Calculated properties

Li3LaAs2 [R-3m] was studied in r²SCAN, where its shear modulus equals 32 GPa and its E-modulus equals 79 GPa.

ZnBe<sub>3</sub>Te<sub>4</sub> [Pmn2<sub>1</sub>, #31] was studied in r²SCAN, where its shear modulus equals 37 GPa and its E-modulus equals 91 GPa.

Within r²SCAN, ordered CdSn<sub>0.5</sub>Ge<sub>0.5</sub>P<sub>2</sub> [I-4, #82] is found to have a shear modulus of 35 GPa and an E-modulus of 89 GPa.

Ba<sub>12</sub>V<sub>4</sub>O<sub>19</sub> [C2/m, #12] was studied in r²SCAN, where its shear modulus equals 36 GPa and its E-modulus equals 92 GPa.

Zr<sub>3</sub>Ir [I-42m, #121] was studied in r²SCAN, where its shear modulus equals 27 GPa and its E-modulus equals 77 GPa.

FeSi<sub>15</sub>H<sub>14</sub> [P1, #1] was studied in r²SCAN, where its shear modulus equals 19 GPa and its E-modulus equals 46 GPa.

Within r²SCAN+rVV10, ordered CsGa<sub>0.5</sub>Al<sub>0.5</sub>Te<sub>2</sub> [I-42m, #121] is found to have a shear modulus of 13 GPa and an E-modulus of 31 GPa.

Within r²SCAN+U+rVV10, Cu4GeO6 [C2] is found to have a shear modulus of 20 GPa and an E-modulus of 52 GPa.

Within r²SCAN, Ti<sub>7</sub>TaC<sub>8</sub> [Fm-3m, #225] is found to have a shear modulus of 206 GPa and an E-modulus of 494 GPa.

Within r²SCAN+rVV10, HgHf<sub>2</sub>GeTe<sub>2</sub> [P6<sub>3</sub>/mmc, #194] is found to have a shear modulus of 21 GPa and an E-modulus of 53 GPa.

Within GGA-PBEsol, Zr<sub>36</sub>Au<sub>17</sub>C<sub>18</sub>P [P-6m2, #187] is found to have a shear modulus of 60 GPa and an E-modulus of 160 GPa.

Within GGA-PBEsol, Fe<sub>7</sub>Rh<sub>2</sub>Ga [P4/mmm, #123] is found to have a shear modulus of 90 GPa and an E-modulus of 234 GPa.

Pt<sub>4</sub>BeGe<sub>2</sub>Si [P2<sub>1</sub>, #4] was studied in GGA-PBEsol, where its shear modulus equals 72 GPa and its E-modulus equals 192 GPa.

Sr<sub>2</sub>LaN<sub>2</sub>Cl [P-3m1, #164] was studied in r²SCAN, where its shear modulus equals 41 GPa and its E-modulus equals 104 GPa.

SrZn<sub>5</sub> [P6/mmm, #191] was studied in r²SCAN, where its shear modulus equals 37 GPa and its E-modulus equals 93 GPa.

Ni9As8 [Fm-3m] was studied in GGA-PBEsol, where its shear modulus equals 47 GPa and its E-modulus equals 124 GPa.

KTi2W5Bi [P4/nmm, no. 129] was studied in r²SCAN+rVV10, where its shear modulus equals 38 GPa and its E-modulus equals 94 GPa.

Hf<sub>4</sub>Zr<sub>16</sub>O<sub>37</sub>S [P1, #1] was studied in r²SCAN, where its shear modulus equals 79 GPa and its E-modulus equals 207 GPa.

Within r²SCAN, Pd<sub>5</sub>Ag<sub>6</sub>Sb [P4/mmm, #123] is found to have a shear modulus of 41 GPa and an E-modulus of 111 GPa.

Sc<sub>6</sub>InSe<sub>2</sub>S<sub>7</sub> [C2/m, #12] was studied in r²SCAN, where its shear modulus equals 23 GPa and its E-modulus equals 54 GPa.

Ni<sub>12</sub>In<sub>2</sub>AlTe<sub>2</sub> [I4mm, #107] was studied in r²SCAN, where its shear modulus equals 63 GPa and its E-modulus equals 164 GPa.

Within r²SCAN, NaHf<sub>3</sub>N<sub>4</sub> [R-3m, #166] is found to have a shear modulus of 110 GPa and an E-modulus of 270 GPa.

MgVO2 [R-3m] was studied in r²SCAN+U+rVV10, where its shear modulus equals 123 GPa and its E-modulus equals 301 GPa.

Ir3Pd13Sb16 [P2/m] was studied in r²SCAN, where its shear modulus equals 34 GPa and its E-modulus equals 94 GPa.

Within r²SCAN, CrTi<sub>4</sub>N<sub>5</sub> [C2/m, #12] is found to have a shear modulus of 193 GPa and an E-modulus of 474 GPa.

Within r²SCAN, FeGa [R-3m] is found to have a shear modulus of 53 GPa and an E-modulus of 139 GPa.

Be<sub>2</sub>NiMnAl<sub>2</sub>O<sub>8</sub> [P2<sub>1</sub>/c, #14] was studied in r²SCAN+U, where its shear modulus equals 138 GPa and its E-modulus equals 344 GPa.

Experiment gives CuO (C2/c) a shear modulus of 47 GPa (polycrystal, measured elastic data extrapolated to full density) and a Young's modulus of 125 GPa (polycrystal, measured elastic data extrapolated to full density). Within r²SCAN, CuO [P42/mmc] is found to have a shear modulus of 29 GPa and an E-modulus of 83 GPa.

Within r²SCAN, YRhWO6 [Pna21] is found to have a shear modulus of 86 GPa and an E-modulus of 224 GPa.

Within r²SCAN+rVV10, Li2Mg2Hg3Al2S9 [P1] is found to have a shear modulus of 19 GPa and an E-modulus of 52 GPa.

Within r²SCAN, W<sub>4</sub>CoSi [P4/mcc, #124] is found to have a shear modulus of 157 GPa and an E-modulus of 403 GPa.

Ti<sub>8</sub>VB<sub>18</sub> [P6/mmm, #191] was studied in r²SCAN, where its shear modulus equals 265 GPa and its E-modulus equals 596 GPa.